DFT results

At the r²SCAN level, zinc-blende MgSe (F-43m) shows a volume per atom of 26.2 Å^3/atom.

According to HSE, intermetallic V$_4$NiPd (Cmmm, No. 65) (biaxial ε$_∥$ = -1.5%, (001) plane) has a minimum optical phonon frequency ω$_{min}$ at the Γ point (imaginary modes negative) of 98.73 cm-1.

At the r²SCAN level, CdGeO3 (R-3c) shows an enthalpy of formation of -1.59 eV/atom.

At the SevenNet-l3i5 (machine-learned potential) level, intermetallic Ti$_3$Ir$_2$In$_3$ (P$\bar{6}$2m, No. 189) shows an elastic stiffness c44 of 29.09 GPa, a VRH Poisson's ratio of 0.393, a longitudinal sound velocity v$_l$ (polycrystalline) of 3.830 km s⁻¹, a polycrystalline transverse sound velocity of 1.609 km s⁻¹ and a Debye temperature Θ$_D$ from the average sound velocity of 206.8 K.

According to GGA-PBEsol, Zn3CdSSe2Te (P1) has a volume per atom of 24.1 Å^3/atom.

According to GGA-PBEsol, columbite magnesium niobate (remark: without LO-TO splitting) has a highest optical phonon frequency at Γ of 892 cm-1. In experiments on MgNb2O6 (Pbcn), the highest zone-centre phonon is 906.8 cm⁻¹ (powder, doped, Raman).

At the N12 level, β-tungsten disilicide (uniaxially strained by +1.6% along [11$\bar{2}$0], zero transverse strain) shows a strain energy of 4.217 meV atom⁻¹ and a uniaxial normal stress (compression negative) of 6.580 GPa.

At the rVV10 level, PtS$_2$Se$_2$Sn (P$\bar{6}$m2, No. 187) shows a near-Fermi-level density of states (DOS, window half-width ≈ 0.2 eV) of 0.472 states/eV per atom.

At the r²SCAN level, La$_2$AuSi$_3$ (lanthanum gold silicide) (P$\bar{6}$m2, No. 187) shows a (ρλ)_c of 56.99 10⁻¹⁶ Ω m².

According to HSE, Ca2SnGeSe4 (P2/m) (-1.5% biaxial strain in the (001) plane) has a minimum optical phonon frequency ω$_{min}$ at the Γ point (imaginary modes negative) of -33.63 cm-1.

At the HSE level, In3B2As5 (R3m) shows a calculated VBM–CBM gap of 0.00 eV.

According to PBEsol+DMFT, BaCo$_2$F$_6$ (barium cobalt fluoride) (P$\bar{3}$1m, No. 162) (+2.4% strain applied along the [11$\bar{2}$0] axis) has a maximum dynamically screened moment of a d shell in the paramagnetic state of 2.934 Bohr magnetons and a largest instantaneous d-shell magnetic moment of 2.945 Bohr magnetons.